Computed values

Compound & Space group & System & Method & Remark & Result & measured \\
\hline
Cl2 Cr1 Ga1 S2 & - & 2D sheet, using the CrGaS$_2$Br$_2$ cell parameters & PBEsol & - & mean nearest-neighbor separation 2.393 Å; thickness t measured between outermost atomic centres 5.299 Å; mean Cl-site bond distance (CN = 2) 2.390 Å & - \\
ordered W$_{0.5}$Mo$_{0.5}$SSe & P-6m2 & uniaxial [1-100] strain of -1% & LDA & - & cell volume per atom 18.2 Å3/atom & - \\
ordered ZrBr$_{2.5}$Cl$_{1.5}$ & P1 & under biaxial strain of -1.2% in the (010) plane & LDA & - & cell volume per atom 27.8 Å3/atom & - \\
O4 Sn1 W1 & Pnna & under biaxial strain of +2.4% in the (010) plane & r2SCAN & - & electron effective mass 2.06 mₑ & - \\
KLiTa2O6 & Pmm2 & - & MACE-MPA-0 (machine-learned potential) & - & Hill shear modulus 77.99 GPa; polycrystalline Young's modulus (Hill) 197.1 GPa; Poisson's ratio ν$_H$ in the Hill approximation 0.264; longitudinal sound velocity v$_l$ (polycrystalline) 6.145 km s⁻¹; v$_t$ (polycrystal) 3.481 km s⁻¹; Debye temperature (elastic) 490.1 K & - \\
Cl2 P2 Sc1 Ta1 & R-3m & - & r2SCAN & - & calculated E$_g$ 0.00 eV & - \\
In1 N1 & - & under biaxial strain of -1.5% in the (0001) plane & PBEsol & - & unit cell dimension a 3.478 Å; c lattice constant 5.771 Å; ρ 7.077 g/cm^3; mean nearest-neighbor separation 2.138 Å; shortest N–X distance (X in the first shell) 2.138 Å; first-shell N bond distance (max.) 2.152 Å & unstrained In1 N1 (P63mc): a = 3.533, c = 5.692 Å, density 6.81 g/cm³ (298 K) \\
Mg1 O6 Sr1 Ti2 & Fm-3m & - & rigid-ion Morse (force field) & - & Hill shear modulus 99.83 GPa; polycrystalline Young's modulus (Hill) 250.6 GPa; elastic tensor component C$_{11}$ 271.8 GPa; elastic tensor component C$_{12}$ 119.9 GPa; elastic tensor component C$_{44}$ 119.9 GPa; Poisson's ratio ν$_H$ in the Hill approximation 0.255 & - \\
NiPtCd2Al8 & P2/m & - & PBEsol & - & unit cell dimension a 7.306 Å; b 4.181 Å; c lattice constant 7.510 Å; ρ 5.325 g/cm^3; mean nearest-neighbor separation 2.470 Å; lattice parameter β (conventional cell) 109.2 ° & - \\
Al2 La1 O6 Y1 & I-42m & uniaxial [100] strain of -0.8% & PBE & - & strain energy 0.677 meV atom⁻¹; axial stress under uniaxial loading (tensile positive) -2.305 GPa & - \\
Cu4 Ga4 Ir1 Ni1 & P4mm & uniaxial [001] strain of -2.25% & PBEsol & - & mean ε$_{trans}$ 1.088 % & - \\
CSi5 & P-6m2 & - & PBEsol & - & ΔE$_f$ 0.27 eV/atom & - \\
As1 In3 P2 & P3m1 & under biaxial strain of -0.5% in the (0001) plane & SevenNet-l3i5 (machine-learned potential) & - & cell volume per atom 27.3 Å3/atom & - \\
Bi1 K1 O2 & R-3m & pressurized to 7.5 GPa & BLYP & - & electron effective mass 0.35 mₑ & - \\
N4 Ta3 W3 & P4mm & uniaxial [001] strain of +1.5% & optB88-vdW & - & density of electronic states g(E) within roughly 0.2 eV on either side of the Fermi level 0.280 states/eV per atom; strain energy 3.301 meV atom⁻¹; axial stress under uniaxial loading (tensile positive) 6.041 GPa & - \\
Hf1 O4 V1 & Pc & pressurized to 4 GPa & CHGNet 0.3.0 (machine-learned potential) & - & cell volume per atom 10.7 Å3/atom & - \\
O8 Pb1 Si1 Ti2 & P3m1 & pressurized to 2 GPa & r2SCAN & doubtful & m$_h$* (harmonic average over directions) 1.395 mₑ & - \\
h-BN & P63/mmc & -2.4% uniaxial strain along [1-100] & revPBE & doubtful & m$_h$* (harmonic average over directions) 1.199 mₑ & - \\
Bi1 Co6 In1 N2 & P4/mmm & - & PBEsol & - & ΔE$_f$ -0.01 eV/atom & - \\
La3NbO7 & Cmcm & +1.2% uniaxial strain along [100] & HSE06@PBE & - & calculated minimum direct energy gap 4.864 eV & - \\
rock-salt NbC & Fm-3m & under biaxial strain of +0.75% in the (001) plane & PET-OMat-S (machine-learned potential) & without LO-TO splitting & highest phonon wavenumber at q = 0 (without LO–TO splitting) 486 1/cm & unstrained NbC (Fm-3m): zone-centre TO phonon 17 THz (zone-centre optical mode, TO and LO not distinguished) \\
gamma-Si3N4 & Fd-3m & at 8 GPa & PET-OMat-S (machine-learned potential) & - & cell volume per atom 8.2 Å3/atom & Si3N4 (P63/m) at ambient pressure: volume 10.39 Å³/atom (200 K, diffraction) \\
ordered Mg$_{0.25}$Cd$_{0.25}$Zn$_{0.5}$O & Cm & uniaxial [010] strain of -3% & PBEsol & - & unit cell dimension a 12.26 Å; b 3.226 Å; c lattice constant 5.859 Å; ρ 5.393 g/cm^3; mean nearest-neighbor separation 1.989 Å; shortest Zn–X distance (X in the first shell) 1.948 Å & - \\
Ge1 Se1 & - & 2D sheet & HSE06 & - & E$_{vac}$ − E$_{CBM}$ 3.16 eV & - \\